DFT-r2SCAN gives the yttrium silver palladium oxide YAg3PdO4 (#1) a volume of 15 Å³/atom.
r2SCAN+rVV10 gives TiRuTeO7 (#20) a volume of 11 Å³/atom.
DFT-HSE06 predicts that the magnesium scandium titanium sulfide Mg2Sc3TiS8 (#166) has a volume of 21 Å³/atom.
r2SCAN+U gives the manganese titanium oxide Mn2TiO4 (#164) a volume of 13 Å³/atom. In experiments on Mn2TiO4 (Fd-3m), the volume is 11.67 Å³/atom (diffraction).
DFT-r2SCAN predicts that the calcium ruthenium oxide Ca2RuO5 (#33) has a volume of 12 Å³/atom.
r2SCAN+U gives the lanthanum copper oxide La2Cu2O5 (#84) a volume of 14 Å³/atom. Experimentally, La2Cu2O5 (Pbam) has a volume of 12.44 Å³/atom (10 K, diffraction).
DFT-r2SCAN predicts that Y3B (Pnma) has a volume of 25 Å³/atom.
DFT-HSE06 predicts that the magnesium aluminum nitride Mg3Al3N5 (#1) has a volume of 11 Å³/atom.
r2SCAN+rVV10 predicts that the iron nickel antimonide Fe3Ni3Sb4 (#123) has a volume of 17 Å³/atom.
DFT-r2SCAN predicts that Sc2Re intermetallic (#12) has a volume of 20 Å³/atom.
r2SCAN+rVV10 predicts that GeTa2Te6 (C2/m) (no spin) has a volume of 27 Å³/atom.
r2SCAN+rVV10 predicts that HfTiSbSe6 (#10) has a volume of 25 Å³/atom.